First-principles data

DFT-LDA gives Ba3SrBi2S (Immm) (remark: doubtful: the cell and its end members may not have kept one structure) a formation energy referenced to the I4/mmm phases of Sr4Bi2S and Ba4Bi2S of -30.64 meV/atom.
GGA-PBEsol predicts that kesterite-type Cu2ZnSiS4 has a mass per unit volume of 4.117 g/cm^3, an avg. NN distance r_NN of 2.205 Å and an average distance d_avg from Si to the 4 nearest atoms of 2.155 Å. In experiments on Cu2ZnSiS4 (orthorhombic, Pmn21), the density is 3.964 g/cm³ (calculated from X-ray cell).
HSE06 hybrid DFT predicts that Ti4ZnN3 (P63/mmc) has a DOS within ~0.4 eV of E_F of 0.347 states/eV per atom, a Hill-averaged shear modulus G_H of 136.5 GPa, a polycrystalline Young's modulus (Hill) of 335.2 GPa, an elastic stiffness constant C11 of 427.5 GPa, an elastic stiffness constant C12 of 102.2 GPa and an elastic stiffness constant C13 of 115.2 GPa.
GGA-PBEsol predicts that V_Rh (q = 0) in ZrMnRh2 (P4/mmm) (32-atom supercell) (remark: not the ground state) has a mean outward relaxation of the nearest neighbours around the defect of -0.027 Å and a largest displacement of a host atom of 0.075 Å.
PET-OMat-S (machine-learned potential) gives NdN (110) (Fm-3m) (slab thickness = 3.5 Å) a surface energy γ of 1.04 J m⁻².
AM05 predicts that Au_Ca (q = 0) in CaMg2Au2 (P4/mmm) (30-atom simulation cell, with respect to the elemental phases) (remark: doubtful: it includes the strain energy of another functional's geometry) has an E_f of 2.82 eV.
r2SCAN meta-GGA gives a neutral Sb vacancy in Hf3Ti7Ga3Sb3 (P-62m) (32-atom cell) a mean outward relaxation of the nearest neighbours around the defect of -0.081 Å and a largest displacement of a host atom of 0.165 Å.
GGA-PBEsol predicts that MgAg2SiS4 (I-42m) has a bulk elastic modulus of 68 GPa.
r2SCAN+D3(BJ) predicts that Si_N (6-fold site) in ZnHfN2 (P3m1) (1 of 18 replaced) (remark: doubtful: it includes the strain energy of another functional's geometry) has a substitutional energy of 4.72 eV.
r2SCAN meta-GGA gives Ca3Ag3As2Sb (P-62m) a ΔH_f of -0.88 eV atom⁻¹.
PET-OMat-S (machine-learned potential) predicts that Co3PtNi2 (C2/m) (remark: without LO-TO splitting) has a maximum zone-center phonon frequency (no LO-TO splitting) of 268 cm⁻¹.
TM predicts that the (100) surface of Cs2SnCl2At2 (I4/mmm) (11.1 Å film) (remark: doubtful: it includes the strain energy of another functional's geometry) has a surface energy γ of 0.17 J m⁻².
HISS predicts that Ge_O in CuO (P42/mmc) (doped with 5% germanium) has a DOS within ~0.4 eV of E_F of 0.284 states/eV per atom.
r2SCAN+D3(BJ) gives NiSeS (R-3m) a unit-cell parameter a of 3.480 Å, a mass per unit volume of 5.539 g/cm^3 and an avg. NN distance r_NN of 2.306 Å.
r2SCAN meta-GGA gives V_In (q = 0) (next to 1 As and 3 N) in ordered In1.5Ga1.5N2As (Cm) (36-atom supercell) a DOS within ~0.4 eV of E_F of 0.115 states/eV per atom.
r2SCAN meta-GGA gives the (100) surface of CaAl2Te4 (P4/nbm) (4.0 Å film) an ionisation energy of 5.71 eV.
GGA-PBEsol gives Zn_Al (site 1 of 2) in Ti3TaAl4 (C2/m) (1 of 16 replaced) a substitutional energy of 0.43 eV.
GGA-PBEsol predicts that Hf2InC MAX phase has a DOS within ~0.4 eV of E_F of 0.275 states/eV per atom.
GGA-PBEsol predicts that MgV2Se4 (C2/m) has a unit-cell parameter a of 13.83 Å, a unit-cell parameter b of 3.383 Å, a c-axis length of 6.006 Å, a mass per unit volume of 5.662 g/cm^3, an avg. NN distance r_NN of 2.508 Å and a lattice parameter β (conventional cell) of 112.7 deg.
WC gives Li2TiO3 (C2/c) a calculated bandgap of 2.45 eV.
r2SCAN+SOC gives the (10-10) surface of ZrIrP (P-62m) (11.0 Å film) a workfunction of 3.20 eV.
HISS predicts that Sc3Mo4 (100) (I4/mmm) (slab thickness = 6.3 Å) has a workfunction of 3.48 eV.
PBEsol+DMFT predicts that Co3Ni3Cu (0001) (P63/m) (slab thickness = 10.0 Å) has a largest lasting magnetic moment of any d shell in the paramagnetic regime of 1.395 μB, a largest equal-time local magnetic moment of any d shell of 1.790 μB and a QP mass enhancement of 3.067.
r2SCAN meta-GGA predicts that Pd3ZnIn2 (101) (P4/mmm) (slab thickness = 12.0 Å) has a surface energy γ of 1.31 J m⁻².
r2SCAN meta-GGA predicts that an ultrathin sheet of Ta2BSe2 has a DOS within ~0.4 eV of E_F of 0.306 states/eV per atom.
DFT-LDA gives V_Rb (q = 0) (4-fold site) in Rb4IrO4 (C2/m) (36-atom supercell) a total magnetic moment per cell of 11 μB and a maximum spin magnetic moment on a single atom of 1.470 μB.
GGA-PBEsol gives ordered Al0.5In0.5Sb (Amm2) (remark: doubtful: the cells may differ in a second way, such as a distortion that only some of them made, so their differences needn't come from the stated change) an avg. NN distance r_NN of 2.829 Å.
HSE12 gives EuCo2Si2 (I4/mmm) an atomic volume of 15.7 Å³ per atom.
BEEF-vdW gives the (11-20) surface of Ga4AlN2As3 (R3m) (5.5 Å film) a CBM depth below vacuum of 4.53 eV.
GGA-PBEsol gives BaNiF4 (Cmc21) a maximum spin magnetic moment on a single atom of 1.638 μB. Measurements on it find an ordered moment of 2 μB (for Ni, roughly, at 4.2 K, by neutron diffraction, on a powder).
r2SCAN meta-GGA gives MgCo2Sn (P4/mmm) a unit-cell parameter a of 4.194 Å and a c-axis length of 3.146 Å.
MS-B86bl gives Cu2SnTe3 (010) (Imm2) (slab thickness = 12.9 Å) a calculated bandgap of 0.00 eV.